CaBeB2O5 in P21/c, #14 by DFT (r2SCAN) => cell volume per atom 9.1 Å³/atom; vs lab value: volume = 9.16 Å³/atom (diffraction)
NaPd3H2 in Cmmm, #65 by DFT (r2SCAN) => cell volume per atom 12.1 Å³/atom
calcite CaCO3 in R-3c, #167 by DFT (r2SCAN) => cell volume per atom 12.3 Å³/atom; vs lab value: volume = 12.25 Å³/atom (295 K, diffraction)
BaZn(BO3)F in P-6 by DFT (r2SCAN) => cell volume per atom 13.6 Å³/atom; vs lab value: volume = 13.59 Å³/atom (diffraction)
HfZrN2Se in P-6m2 by DFT (r2SCAN) => cell volume per atom 15.1 Å³/atom
Tl5S2I in I4/mcm, #140 by r2SCAN+rVV10 => cell volume per atom 30.5 Å³/atom
Na4BaAsP in R3m, #160 by r2SCAN+rVV10 => cell volume per atom 25.8 Å³/atom
Pa5SnSb3 in P63/mcm, #193 by r2SCAN+rVV10 => cell volume per atom 25.5 Å³/atom
Cs2PdH4 in I4/mmm, #139 by DFT (r2SCAN) => cell volume per atom 24.8 Å³/atom
Nb4NiP in P4/mcc, #124 by r2SCAN+rVV10 => cell volume per atom 15.5 Å³/atom
ordered Ba0.5Sr0.5Cu2O2 in I-4m2, #119 by DFT (r2SCAN) => cell volume per atom 15.6 Å³/atom
delafossite CuFeO2 in R-3m, #166 by r2SCAN+U => cell volume per atom 11.4 Å³/atom; vs lab value: volume = 11.41 Å³/atom (diffraction)
HfTiH3 in Pma2 by DFT (r2SCAN) => cell volume per atom 9.3 Å³/atom
gamma-MoC in P-6m2 by r2SCANh => cell volume per atom 10.2 Å³/atom
Hf(TeO3)2 in P3, #143 by DFT (LDA) => cell volume per atom 14.0 Å³/atom
CaLaSi2H2 in Amm2, #38 by DFT (r2SCAN) => cell volume per atom 17.4 Å³/atom
SrMg2 in Fd-3m, #227 by DFT (r2SCAN) => cell volume per atom 31.5 Å³/atom; vs lab value: SrMg2 (P63/mmc): volume = 31.40 Å³/atom (diffraction)
beta-LiSn by DFT (r2SCAN) => cell volume per atom 21.2 Å³/atom; vs lab value: LiSn (P2/m): volume = 20.53 Å³/atom (diffraction)
RbAcS2 in R-3m, #166 by r2SCAN+rVV10 => cell volume per atom 32.5 Å³/atom
NaPF6 in P312, #149 by DFT (r2SCAN) => cell volume per atom 12.3 Å³/atom; vs lab value: NaPF6 (Fm-3m): volume = 13.79 Å³/atom (diffraction)
PdSBrCl in P-1 by r2SCAN+rVV10 => cell volume per atom 23.5 Å³/atom
KIrO3 in Cmcm, #63 by DFT (r2SCAN) => cell volume per atom 12.9 Å³/atom
ZnBe2WN4 in Pc by DFT (r2SCAN) => cell volume per atom 9.9 Å³/atom
NiMnPo2O6 in R3, #146 by r2SCAN+U => cell volume per atom 13.2 Å³/atom
TiSnO4 in P21212, #18 by DFT (r2SCAN) => cell volume per atom 11.0 Å³/atom
InTaSe2 in P-6m2, #187 by DFT (r2SCAN) => cell volume per atom 23.9 Å³/atom
Ba3In2As4 in C2/c, #15 by r2SCAN+rVV10 => cell volume per atom 32.0 Å³/atom
ScZrH6 in Pm-3 by DFT (r2SCAN) => cell volume per atom 7.0 Å³/atom
BaBiO2I in Cmcm, #63 by r2SCAN+rVV10 => cell volume per atom 24.8 Å³/atom; vs lab value: volume = 24.69 Å³/atom (diffraction)
TiAl4C4 in I4/m, #87 by DFT (r2SCAN) => cell volume per atom 12.1 Å³/atom
CaPtB in P-6m2, #187 by DFT (r2SCAN) => cell volume per atom 17.3 Å³/atom
PbLaOF3 in R3m, #160 by DFT (r2SCAN) => cell volume per atom 16.6 Å³/atom